Computed values

Crystal	Symmetry	Case	Functional	Remark	Result	experiment
LuSc$_3$O$_6$	R$\bar{3}$, rhombohedral	-	LDA	-	average volume per atom 12.3 Å³/atom	-
Cd$_2$Si$_2$P$_3$As	C2, monoclinic	-	HISS	-	theoretical band-gap energy 2.17 eV	-
Nb$_2$Ru$_2$CN	Imm2, orthorhombic	-	GGA-PBEsol	-	electronic DOS in a window of about ±0.2 eV centered on the Fermi energy 0.772 states/eV per atom; Drude ħω_p (rms average over x, y and z) 3.212 eV; ρ$_{0λ}$ averaged over transport directions 11.73 10⁻¹⁶ Ω m²	-
YFI$_2$	P6$_3$/mmc, hexagonal	-	HSE06+D3	-	min. optical phonon freq. at Γ (imag. as negative) 11.55 cm^-1	-
ordered LuP0.75Sb0.25	Cmmm, orthorhombic	-	PET-OMat-S (machine-learned potential)	-	Voigt–Reuss–Hill shear modulus 52.07 GPa; VRH Young's modulus 128.5 GPa; isotropic Poisson ratio (VRH) 0.234; aggregate compressional wave velocity V$_P$ 4.258 km/s; transverse acoustic velocity v$_T$ in polycrystalline form 2.509 km/s; θ$_D$ from elastic constants 291.3 K	-
NbTi$_2$InB	P4/mmm, tetragonal	-	GGA-PBEsol	-	electronic DOS in a window of about ±0.2 eV centered on the Fermi energy 0.750 states/eV per atom; Voigt–Reuss–Hill shear modulus 82.94 GPa; VRH Young's modulus 209.7 GPa; elastic stiffness constant C$_{11}$ 291.9 GPa; elastic stiffness constant C$_{12}$ 66.07 GPa; elastic stiffness constant C$_{13}$ 73.24 GPa	-
Zn$_2$SnS$_4$	I$\bar{4}$2m, tetragonal	-	GGA-PBEsol	-	formation energy -0.61 eV atom⁻¹	-
PdAuCuSn2	P3m1	-	GGA-PBEsol	-	bulk elastic modulus 113 GPa	-
Y3CuSnS7	P63	+1% biaxial strain in the (0001) plane	HSE	-	theoretical minimum direct band gap 2.646 eV	-
Mg2AlNbO6	Fm-3m	-	GGA-PBEsol	-	mean electronic dielectric constant ε$_∞$ 4.725; onset energy of strong light absorption (abs. coeff. 10/μm) 3.531 eV; R at 589 nm 17.31 %; n at 589 nm 2.425; k (589 nm) 0.001; n at 193 nm 1.461	-
BaNiZnBr6	P312	-	r²SCAN	-	magnetization M 0.22 μB/atom	-
Pt4AgTi3Cu2	Pmmm	-	revTPSS	-	electronic DOS in a window of about ±0.4 eV centered on the Fermi energy 0.667 states/eV per atom	-
MnFeInGa	Pmmm	-	GGA-PBEsol	-	min. optical phonon freq. at Γ (imag. as negative) 111.8 cm^-1	-
Mn$_2$B$_2$Si	Cmmm, orthorhombic	-1.6% equibiaxial strain in (001)	PET-OMat-S (machine-learned potential)	doubtful: it relaxed to a cell whose proportions differ from the given one's by over 8%	average volume per atom 8.7 Å³/atom	-
SrC$_6$	R$\bar{3}$m, rhombohedral	-	HSE	-	bulk elastic modulus 146 GPa	-
SrPd$_2$Sn$_2$	I4/mmm, tetragonal	-	PBEsol+DMFT	-	largest long-lived d-shell local moment in the paramagnetic state 0.007 μ_B; maximum short-time (τ = 0) d-shell moment 0.643 μ_B; quasiparticle mass enhancement 1/Z 1.008	-
Sr$_2$ScPO$_6$	Fm$\bar{3}$m, cubic	-	GGA-PBEsol	-	static dielectric constant ε$_0$ 22.6	-
La$_4$O	Pm$\bar{3}$m, cubic	-	LDA	-	electronic DOS in a window of about ±0.2 eV centered on the Fermi energy 0.959 states/eV per atom	-
La2Fe2Al2C	C2/m	+1.6% biaxial strain in the (001) plane	HSE12s	-	average volume per atom 19.6 Å³/atom	-
Sb4SSe3Te2	R3m	-	r2SCAN+D4	doubtful: it includes the strain energy of another functional's geometry	formation energy -0.21 eV atom⁻¹	-
ordered Mg$_{0.5}$Zn$_{0.5}$Cu	P4/mmm, tetragonal	-	GGA-PBEsol	-	bulk elastic modulus 102 GPa	-
PdSe2	Pa-3	at 16 GPa	GGA-PBEsol	-	average volume per atom 17.2 Å³/atom	PdSe2 (Pbca) at ambient pressure: volume 21.20 Å³/atom (diffraction)
Rb$_2$K$_3$NaF$_6$	C2, monoclinic	-	LDA	doubtful: it includes the strain energy of another functional's geometry	E$_{mix}$ (ref. RbNa$_2$F$_3$ and RbK$_2$F$_3$, both Immm) 12.74 meV per atom	-
Sb2O5	Fdd2	-	r²SCAN	-	static dielectric constant ε$_0$ 8.8	Sb2O5 (phase not stated): static permittivity 20 (anodic passive film on the metal)